Computed values

[r²SCAN] NaNCO (R3m), under an applied pressure of 7.5 GPa: lattice constant a = 3.274 Å, lattice constant c = 15.01 Å, density = 2.324 g/cm³, mean distance to the nearest neighbour = 1.466 Å, shortest distance from O to its first shell of neighbours = 1.221 Å, longest distance from O to its first shell of neighbours = 1.221 Å [measured: NaNCO (F5_1 type, R3m) at ambient pressure: density = 1.937 g/cm³; NaNCO (R3m) at ambient pressure: a = 3.576, c = 15.1 Å]
[r²SCAN] M'-YTaO4 (P2/c), -1% biaxial strain in the (100) plane: lattice constant a = 5.148 Å, lattice constant b = 5.405 Å, lattice constant c = 5.252 Å, density = 7.634 g/cm³, mean distance to the nearest neighbour = 1.971 Å, shortest distance from Y to its first shell of neighbours = 2.281 Å [measured: YTaO4 (M' monoclinic, P2/c): density = 7.55 g/cm³ (lightly doped phosphor); YTaO4 (P2/c): a = 5.108 Å (powder XRD, on the paper's own axes)]
[r²SCAN] SnSi₅ (I4̄m2), under an applied pressure of 1.5 GPa: lattice constant a = 3.948 Å, lattice constant c = 16.84 Å, density = 3.278 g/cm³, mean distance to the nearest neighbour = 2.394 Å, shortest distance from Si to its first shell of neighbours = 2.363 Å, longest distance from Si to its first shell of neighbours = 2.535 Å
[r²SCAN] zinc-blende ZnS (F-43m): lattice constant a = 5.389 Å, density = 4.135 g/cm³, mean distance to the nearest neighbour = 2.334 Å, shortest distance from S to its first shell of neighbours = 2.334 Å, longest distance from S to its first shell of neighbours = 2.334 Å [measured: a = 5.43 Å (zinc blende), density = 4.09 g/cm³ (β, 300 K)]
[r²SCAN] TiP-type hafnium phosphide: lattice constant a = 3.665 Å, lattice constant c = 12.35 Å, density = 9.684 g/cm³, mean distance to the nearest neighbour = 2.589 Å [measured: a = 3.65 Å (hexagonal), density = 9.78 g/cm³ (hexagonal, theoretical density)]
[r²SCAN] CuInSn (R-3m): lattice constant a = 4.493 Å, lattice constant c = 22.00 Å, density = 7.696 g/cm³, mean distance to the nearest neighbour = 2.730 Å
[r²SCAN] Co₂ZrP₂ (P3̄m1), [112̄0] axis strained uniaxially by +3%: lattice constant a = 3.647 Å, lattice constant c = 5.995 Å, density = 6.396 g/cm³, mean distance to the nearest neighbour = 2.272 Å, shortest distance from Co to its first shell of neighbours = 2.175 Å, longest distance from Co to its first shell of neighbours = 2.198 Å
[r²SCAN] B₃P₂Sb (P3m1), -1.5% equibiaxial strain in (0001): lattice constant a = 3.332 Å, lattice constant c = 8.348 Å, density = 4.471 g/cm³, mean distance to the nearest neighbour = 1.985 Å, shortest distance from Sb to its first shell of neighbours = 2.134 Å, longest distance from Sb to its first shell of neighbours = 2.296 Å